tetragonal InH2F [P4/mmm] by r²SCAN → density 3.736 g/cm³, average nearest-neighbour interatomic distance 1.943 Å, a-axis length 3.752 Å, c lattice constant 4.288 Å, average nearest-neighbor distance at the 4-coordinate In site 1.876 Å
rhombohedral InBAsBi [R3m] by PET-MAD-S 1.6 (machine-learned potential) → bulk elastic modulus 59 GPa
InAl2Sb3 [P3m1], at 4.5 GPa by GW (G0W0 from LDA) → calculated band gap 1.10 eV
rhombohedral BiTaBa6Na2O12 [R-3] by MACE-MPA-0+D3(BJ) (machine-learned potential) → softest optical mode frequency at q = 0 (negative if unstable) 74.08 1/cm
tetragonal ordered Hf0.5Zr0.5O2 [P4/mmm] by GGA-PBEsol (remark: without LO-TO splitting) → maximum zone-center phonon frequency (no LO-TO splitting) 690 1/cm
trigonal ordered InSe0.5S0.5 [P3m1] by GW (G0W0 from PBEsol) → calculated smallest valence-to-conduction band gap at the same k-point 1.018 eV
boron arsenide, sheet by MACE-MPA-0+D3(BJ) (machine-learned potential) → softest optical mode frequency at q = 0 (negative if unstable) 117.5 1/cm
ScInO3 [R32], +2% biaxial strain in the (0001) plane by r²SCAN → average electron effective mass 0.36 m_0
LaBiAl2O6 [I-42m] by r²SCAN → a-axis length 5.325 Å, c lattice constant 7.617 Å, density 7.656 g/cm³, average nearest-neighbour interatomic distance 2.021 Å, shortest La–X distance (X in the first shell) 2.513 Å, longest La bond length in the first coordination shell 2.861 Å
ZnGeCl6, sheet, in the unit cell of ZnGeBr6 by GGA-PBEsol → VBM depth below vacuum 7.84 eV
orthorhombic ordered AgI0.5Br0.5 [Imm2] by PBE+D3 → cell volume per atom 26.4 Å3/atom
alpha-Ta2C [P-3m1], +1% biaxial strain in the (0001) plane by GGA-PBE → average DOS within approximately ±0.2 eV of the Fermi level 0.246 states/eV per atom, strain energy 4.801 meV per atom, average in-plane stress (tensile positive) 5.469 GPa
trigonal ordered In0.25Ga0.75Se [P3m1] by PET-MAD-S 1.6+D3(BJ) (machine-learned potential) → G_VRH 18.75 GPa, Hill-averaged Young's modulus 47.10 GPa, c11 90.11 GPa, c12 25.70 GPa, c13 11.26 GPa, c33 40.18 GPa
tetragonal NiFe [P4/mmm], in the unit cell of FePd by LDA → net spin moment 1.76 μB per atom [measured: unstrained Fe0.5Ni0.5 (alloy, Fm-3m): saturation moment per atom = 1.69 μB (experimental value quoted from Swartzendruber et al.)]
orthorhombic Mo3Ta [Cmmm] by GGA-PBE → average DOS within approximately ±0.2 eV of the Fermi level 0.481 states/eV per atom, ⟨v_F⟩ 6.879 10⁵ m/s
trigonal HfTi2CN2 [P3m1] by PET-OMAD-S (machine-learned potential) → G_VRH 168.8 GPa, Hill-averaged Young's modulus 413.0 GPa, c11 464.6 GPa, c12 125.4 GPa, c13 157.1 GPa, c33 430.6 GPa
rhombohedral ordered ScGa0.5Al0.5S3 [R3] by GGA-PBEsol → bulk elastic modulus 86 GPa
orthorhombic MoNiO3F2 [Cmcm] by PBE+U → cell volume per atom 12.9 Å3/atom
ordered TiS1.5Se0.5, sheet, in the unit cell of Hf2S3Se by GGA-PBEsol → calculated smallest valence-to-conduction band gap at the same k-point 0.419 eV
hexagonal Zr3C2 [P63/mmc] by r²SCAN → cell volume per atom 15.9 Å3/atom
tetragonal ordered Cd0.2Mg0.8O [I-4m2] by GGA-PBEsol → a-axis length 3.298 Å, c lattice constant 23.37 Å, density 3.783 g/cm³, average nearest-neighbour interatomic distance 2.001 Å, shortest Cd–X distance (X in the first shell) 2.187 Å, longest Cd bond length in the first coordination shell 2.187 Å
tetragonal TiCoRuSi6 [I4mm] by GGA-PBEsol → density 4.808 g/cm³, average nearest-neighbour interatomic distance 2.400 Å, a-axis length 3.561 Å, c lattice constant 20.51 Å, average nearest-neighbor distance at the 8-coordinate Ti site 2.621 Å
orthorhombic VOTe [Pmn21], in the unit cell of VOSe by r2SCAN+rVV10 → average DOS within approximately ±0.2 eV of the Fermi level 0.419 states/eV per atom, spin polarisation in the vicinity of the Fermi level 52.81 %, maximum spin magnetic moment on a single atom 1.860 Bohr magnetons
monoclinic Pt5Se4 [P21/c] by GFN1-xTB (tight binding) → average DOS within approximately ±0.4 eV of the Fermi level 0.434 states/eV per atom